Ruddlesden-Popper Ba3Zr2S7 (I4/mmm, tetragonal), -2.4% biaxial strain in the (001) plane, other dimensions held | HSEsol | computed band gap 1.1 eV [observed: unstrained Ba3Zr2S7 (P42/mnm): band gap = 1.28 eV (single crystal, 295 K, photoluminescence peak)]
KAlZr2O6 (Amm2, orthorhombic) | r2SCAN | computed band gap 3.7 eV
GeSi2 (P3m1), -1% uniaxial strain along [0001] | GW (G0W0 from PBE) | computed band gap 0.8 eV
PdNi6 (R-3, rhombohedral), +2.25% shear strain between [1-100] and [0001] | PBE | computed band gap 0.0 eV
AlN (F-43m, cubic) | GW (G0W0 from PBE) | computed band gap 4.6 eV [observed: band gap = 5.34 eV (zincblende)]
PbGe2SiO8 (P3m1, trigonal) | HSE06@PBE | computed band gap 3.1 eV
Ta2ReMoP4 (P3m1) | LDA | computed band gap 0.0 eV
CaZn2As2 (P-3m1, trigonal) | HSE06@PBE | computed band gap 1.2 eV
Ba2LaAg5S6 (C2/m, monoclinic) | HSE06@PBE | computed band gap 2.4 eV
ordered Sn0.1Ge0.2Si0.7 (R3m, rhombohedral), +2.25% biaxial strain in the (0001) plane | GFN1-xTB (tight binding) (remark: doubtful: the gap is so narrow that the bands may be crossed or inverted) | computed band gap 0.1 eV
Cd2PI (R3m), -0.75% biaxial strain in the (0001) plane | PBE+D3(BJ) | computed band gap 0.2 eV
ordered W0.5Mo0.5S2 (P-6m2, hexagonal), -2% biaxial strain in the (0001) plane | PBE | computed band gap 0.9 eV [observed: unstrained W0.5Mo0.5S2 (alloy, P63/mmc): band gap = 1.4 eV (photoluminescence at ambient conditions)]
TiO2-II (Pbcn) | HSE06 | computed band gap 4.1 eV [observed: TiO2 (Pbcn): optical gap = 3.18 eV (nanostructure, roughly, taken as an indirect gap, at an unstated temperature, by EELS and diffuse reflectance, on a nanocrystalline powder)]
ordered In0.5Al0.5P0.5As0.5 (Pmm2, orthorhombic), +1% uniaxial strain along [001], other dimensions held | LDA | computed band gap 0.8 eV
wurtzite GaP | GW (G0W0 from PBE) | computed band gap 2.0 eV [observed: GaP (P63mc): band gap = 2.19 eV (nanostructure, film, 10 K, photoluminescence excitation)]
InBi (P4/nmm, tetragonal), +1.5% biaxial strain in the (001) plane | PBE | computed band gap 0.0 eV
Li2AgSb (Cmcm, orthorhombic), +2.4% biaxial strain in the (001) plane | HSE06@PBE | computed band gap 0.6 eV
ordered Nb0.5Ta0.5SSe (P3m1, trigonal), +1.5% biaxial strain in the (0001) plane | PBE | computed band gap 0.0 eV
ordered Hf0.5Zr0.25Ti0.25O2 (P-42m, tetragonal) | PBEsol | computed band gap 3.5 eV
GeScInSe4 (I-4m2, tetragonal) | AM05 | computed band gap 0.0 eV
1T-HfS2 (P-3m1) | GW (G0W0 from LDA) | computed band gap 1.9 eV [observed: band gap = 1.96 eV]
FePtPdNi (Cmmm, orthorhombic), +1.5% biaxial strain in the (001) plane | LAK | computed band gap 0.0 eV
Rb2PdI6 (Fm-3m), -1.5% uniaxial strain along [111] | HSE06+D3(BJ) | computed band gap 0.3 eV
LaYAl2O6 (P4/mmm), at 5 GPa | HSE06@PBE | computed band gap 4.9 eV